Simulation summary

With r2SCAN, we obtain for a (110)-oriented surface of In2MgRh3 (space group P4/mmm, no. 123) (thickness t = 9.0 Å) an avg. NN distance rNN of 2.696 Å, a geometric slab thickness excluding atomic radii of 7.062 Å and a min. internuclear distance of 2.651 Å.
With HISS, we obtain for the (001) surface of La2Rh2Zn (space group C2/c) (11.5 Å film) a mean density of states in a window of roughly ±0.2 eV centred on EF of 0.492 states/eV per atom.
With SOGGA, we obtain for a (010)-oriented surface of AlO8ScTa2 (space group Cmmm, no. 65) (thickness t = 10.1 Å) a CBM depth below vacuum of 4.75 eV.
Calculations on neutral interstitial Se in Pt4SSe5Te2 (space group P1, no. 1) (24-atom cell, μi = μi(pure element)) with MS-PBEl (remark: doubtful: it includes the strain energy of another functional's geometry) yield a defect formation energy of 1.92 eV.
Calculations on Pt replacing Ir (site 2 of 2) in Al2CrCuIr2Zr2 (space group P-4m2, no. 115) (sublattice concentration 1/8) with BEEF-vdW (remark: doubtful: it includes the strain energy of another functional's geometry) yield a substitutional energy of -0.09 eV.
Calculations on BPSi2 (space group I-42d, no. 122) with M06-SX yield an electron effective mass m* of 0.27 m_e.
Calculations on a (11-20) film of HfAgZn (about 9 Å thick, with Mg for the outermost Ag) with HISS yield a computed energy gap of 0.00 eV.
With HISS+SOC, we obtain for Ag2CuS8Ti3 (space group R-3m, no. 166) a volume per atom of 19.4 Å3/atom.
With r2SCAN, we obtain for a thin film exposing the (100) face of AsSn (thickness: approx. 8 Å) a WF of 4.62 eV.
With PBEsol, we obtain for a thin film exposing the (110) face of AgTi4Zn (thickness of about 8 Å, with substitution of the outermost Ag by Au) an avg. NN distance rNN of 2.722 Å, a vertical distance between the top and bottom atoms of 6.210 Å and a first-neighbor distance from a substitutional site to the film's host atoms of 2.740 Å.
With r2SCAN, we obtain for a (110)-oriented surface of Heusler AlHfPd2 (space group Fm-3m, no. 225) (thickness t = 4.5 Å) a mean density of states in a window of roughly ±0.2 eV centred on EF of 0.871 states/eV per atom.
Calculations on NaH2I (space group P21/m) with N12 (remark: doubtful) yield a hole effective mass (harmonic mean over directions) of 1.299 m_e.
With LDA, we obtain for a neutral Sn vacancy defect (9-fold site) in NiSn5Y3 (space group P31m, no. 157) (cell size N_atoms = 27) a mean density of states in a window of roughly ±0.4 eV centred on EF of 0.607 states/eV per atom.
Calculations on Zr replacing Hf in HfS6SnTi (space group R3, no. 146) (sublattice concentration 1/4) with r²SCAN+D3(BJ) yield a cell parameter a of 6.205 Å, a c of 17.58 Å, an average distance from the impurity site to the 6 nearest atoms of 2.564 Å and a change in cell volume per atom of 0.114 %.
Calculations on Sn replacing In (14-fold site) in CaIn4La2Sr (space group R-3m, no. 166) (sublattice concentration 1/16) with HISS yield a mean density of states in a window of roughly ±0.4 eV centred on EF of 0.503 states/eV per atom.
Calculations on CoSc (space group Pm-3m, no. 221) with LDA yield a computed energy gap between occupied and unoccupied states of 0.000 eV.
With r2SCAN, we obtain for CoNiSbSn (space group Pmma, no. 51) a volume per atom of 16.8 Å3/atom.
With PET-OMat-S (machine-learned potential), we obtain for a (010)-oriented surface of I3Rb (space group Pnma, no. 62) (thickness t = 13.1 Å) a surface energy per unit area of 0.03 J/m².
With LDA+U, we obtain for GdInPd6Y (space group P3m1, no. 156) a mean density of states in a window of roughly ±0.4 eV centred on EF of 0.375 states/eV per atom, a spin polarisation in the vicinity of the Fermi level of 2.63 % and a largest atomic spin magnetic moment of 6.916 Bohr magnetons.
Calculations on Al12NbTi3 (space group Im-3m, no. 229) with MACE-MPA-0 (machine-learned potential) yield an arithmetic mean of the Voigt and Reuss shear moduli of 61.40 GPa, an E_Hill of 157.0 GPa, a highest phonon frequency at q = 0 for the cell used in the calculation of 363.3 cm⁻¹, an enthalpy of mixing ΔH_mix from the Pm-3m end members TiAl3 and NbAl3 of -7.213 meV per atom, a Voigt-Reuss-Hill Poisson ratio ν_VRH of 0.279 and a longitudinal sound velocity vl (polycrystalline) of 7.325 km s⁻¹.
With r2SCAN, we obtain for Bi replacing Ga in L12 Fe3Ga (space group Pm-3m, no. 221) (sublattice concentration 1/8) a cell parameter a of 3.682 Å, an average distance from the impurity site to the 12 nearest atoms of 2.692 Å and a change in cell volume per atom of 3.407 %.
Calculations on the (11-20) surface of SrCu (space group R-3m) (8.5 Å film) with optB88-vdW yield a WF of 2.91 eV.
With HSE06, we obtain for a (11-20)-oriented surface of Ag2Al2Cu (space group R3m, no. 160) (thickness t = 7.1 Å) a WF of 4.22 eV.
With HSEsol, we obtain for a (11-20)-oriented surface of AlAs2In2N (space group P3m1, no. 156) (thickness t = 5.9 Å) a CBM depth below vacuum of 4.40 eV.
With r2SCAN, we obtain for Pt substituting for Ir in MgIrZn2 (space group I4/mmm) (1 in 9) a cell parameter a of 3.809 Å, a c of 7.908 Å, an average distance from the impurity site to the 12 nearest atoms of 2.748 Å and a change in cell volume per atom of 0.320 %.
With AM05, we obtain for a (010)-oriented surface of BiRuSb (space group P2_1/c, no. 14) (thickness t = 6.8 Å) a VBM depth below vacuum of 4.30 eV.
Calculations on a neutral Zn-on-vanadium antisite defect (7-fold site) in O6V2Zn (space group Amm2, no. 38) (cell size N_atoms = 36) with r²SCAN+D3(BJ)-ATM (remark: doubtful: the moment doesn't fit the electron count, so bands are partly filled on this k-mesh) yield a computed largest spacing between adjacent energy levels near the Fermi level of 0.809 eV and a computed energy gap between occupied and unoccupied states of 0.000 eV. In experiments on undoped O6V2Zn (C2/m), the band gap is 2.09 eV (powder, diffuse reflectance).
Calculations on a (001)-oriented surface of RhTi2 (space group I4/mmm, no. 139) (thickness t = 4.8 Å) with r2SCAN yield a WF of 3.76 eV.
Calculations on the (010) surface of TiAu9 (space group C2/m) (8.0 Å film) with PBEsol yield a surface energy per unit area of 1.41 J/m².
With HISS, we obtain for the (110) surface of Pd5Ni (space group P4/mmm) (3.8 Å film) (remark: doubtful: it includes the strain energy of another functional's geometry) a surface energy per unit area of 1.46 J/m².
Calculations on a neutral Si vacancy defect (next to 1 Ge and 3 Sn) in Ge4Si5Sn3 (space group Cm, no. 8) (24-atom cell, μi = μi(pure element)) with r2SCAN yield a defect formation energy of 1.33 eV.
With r2SCAN, we obtain for a (11-20)-oriented surface of NiPdSrZn (space group R3m, no. 160) (thickness t = 8.5 Å) an avg. NN distance rNN of 2.566 Å, a geometric slab thickness excluding atomic radii of 6.577 Å and a min. internuclear distance of 2.405 Å.